DFT results

| Crystal | Space group | Case | Functional | Remark | Result | expt. |
|---|---|---|---|---|---|---|
| TiNiSi4 | R-3m | - | r2SCAN meta-GGA | without LO-TO splitting | highest optical phonon frequency at Γ 423 1/cm | - |
| CaZn2Se3 | P3m1 | - | optB86b-vdW | - | E_form -1.0 eV/atom | - |
| LiHF2 | R-3m | - | r2SCAN meta-GGA | - | volumetric mass density 2.303 g/cm3; mean distance to the closest neighbouring atom 1.352 Å; length of lattice vector a 2.959 Å; c-axis length 13.11 Å; average nearest-neighbor distance at the 6-coordinate Li site 2.005 Å | density = 2.22 g/cm³, a = 3.003, c = 13.186 Å (CsCl2I type) |
| TiNbO4 | I-4m2 | - | optB88-vdW+SOC | - | magnetic moment per atom 0.1 μB per atom | - |
| ZrInSeS | R3m | - | optB88-vdW | - | volume per atom 25 Å^3/atom | - |
| α-N | Pa-3 | at 3 GPa | HSE06+BSE | - | binding energy of the first direct exciton 5.262 eV; n(589 nm) with excitonic effects 1.488 | N2 (Pa-3): refractive index = 1.22 (film, at 632.8 nm, 20 K) |
| Zr2Cu4ZnAl | P-3m1 | - | r2SCAN meta-GGA | - | near-Fermi-level density of states (DOS, window half-width ≈ 0.2 eV) 0.377 states/eV per atom | - |
| HfAuIn | F-43m | +1% biaxial strain in the (001) plane | DFT-LDA | - | computed band gap E_g 0.3 eV | - |
| La3AuCu2 | P4/mmm | on the lattice of La3AuZn2 | DFT (PBEsol) | - | directionally averaged bare plasma frequency 5.003 eV; ħω_p,ab 5.178 eV; free-carrier plasma energy in the c direction 4.632 eV; ⟨ρλ⟩ (orientational average) 10.47 10⁻¹⁶ Ω m²; basal-plane ρλ 10.05 10⁻¹⁶ Ω m²; bulk resistivity × MFP, c direction 11.43 10⁻¹⁶ Ω m² | - |
| Ba3Sc4O9 | R-3 | - | r2SCAN+D3(BJ)-ATM | - | directional harmonic mean hole mass ⟨1/m_h*⟩⁻¹ 1.384 m₀ | - |
| ZrNb4 | C2/m | - | r2SCAN meta-GGA | - | average nearest-neighbor distance at the 14-coordinate Zr site 3.120 Å | - |
| MgInCu3Ag | R3m | - | r2SCAN meta-GGA | - | E_form -0.1 eV/atom | - |
| Mg4IrCuIn2 | P-6m2 | - | HSE12s | - | volume per atom 19 Å^3/atom | - |
| La2AsBi | R-3m | - | HSE06 hybrid DFT | without LO-TO splitting | highest optical phonon frequency at Γ 148 1/cm | - |
| PdAgO2 | Pmmm | +2% biaxial strain in the (001) plane, other dimensions held | PBEsol+DMFT | - | largest screened d-shell local moment in the paramagnetic phase 0.024 μB; max. d-shell μ_inst 0.874 μB; effective mass enhancement 1.019 | - |
| HfPt2 | I4/mmm | - | PET-MAD-S 1.6 (machine-learned potential) | - | G_VRH 50.42 GPa; Young's modulus E in the Hill approximation 137.6 GPa; Hill-averaged Poisson ratio 0.364 | - |
| Ti4RuAg | P4/mmm | - | HSE03 | - | volume per atom 16 Å^3/atom | - |
| Mg2Zn2SnWO8 | C2/m | - | HSE06 hybrid DFT | doubtful | computed band gap E_g 0.5 eV | - |
| YScAuAg | P4mm | - | r2SCAN meta-GGA | - | length of lattice vector a 3.491 Å; c-axis length 7.043 Å; volumetric mass density 8.484 g/cm3; mean distance to the closest neighbouring atom 2.971 Å | - |
| AlNbO4 | P2_1/c | - | MACE-MPA-0+D3(BJ) (machine-learned potential) | - | volume per atom 11 Å^3/atom | - |
| Li3YSc2S3Te3 | P31m | - | r2SCAN meta-GGA | - | total (electronic + ionic) dielectric constant 14 | - |
| NaTe | R3m | - | DFT (PBEsol) | without LO-TO splitting | highest optical phonon frequency at Γ 173 1/cm | - |
| MgLu2SnO6 | R-3 | on the lattice of MgLa2SnO6 | DFT (PBEsol) | - | total (electronic + ionic) dielectric constant 16 | - |
| Rb2CsNbS4 | I-42m | - | SevenNet-0 (machine-learned potential) | doubtful: it relaxed to a cell whose proportions differ from the given one's by over 8% | G_VRH 4.30 GPa; Young's modulus E in the Hill approximation 11.58 GPa; second-order elastic constant C11 18.01 GPa; second-order elastic constant C12 9.57 GPa; second-order elastic constant C13 10.25 GPa; second-order elastic constant C33 16.66 GPa | - |
| ScRh3 | Pm-3m | - | DFT (PBEsol) | without LO-TO splitting | highest optical phonon frequency at Γ 247 1/cm | - |
| beta-MgAgSb | - | +2.25% biaxial strain in the (100) plane, other dimensions held | CHGNet 0.3.0 (machine-learned potential) | without LO-TO splitting | highest optical phonon frequency at Γ 102 1/cm | - |
| Ga3BP4 | Pmm2 | - | DFT-LDA | - | E_form -0.3 eV/atom | - |
| Pt5Li | P4/mmm | - | r2SCAN meta-GGA | without LO-TO splitting | highest optical phonon frequency at Γ 424 1/cm | - |
| ZrV5 | Cmmm | - | r2SCAN meta-GGA | - | computed band gap E_g 0.0 eV | - |
| SiGe13 | I-4m2 | - | DFT (PBEsol) | - | G_VRH 49.66 GPa; Young's modulus E in the Hill approximation 120.2 GPa; second-order elastic constant C11 142.0 GPa; second-order elastic constant C12 20.44 GPa; second-order elastic constant C13 44.59 GPa; second-order elastic constant C33 118.1 GPa | - |
| ordered Mg0.5Hg0.5S | R-3m | - | DFT (PBEsol) | doubtful | electron effective mass m* 0.27 m₀ | - |
| cubic CsHgCl3 | - | - | PBEsol+SOC | - | near-Fermi-level density of states (DOS, window half-width ≈ 0.2 eV) 0.136 states/eV per atom | - |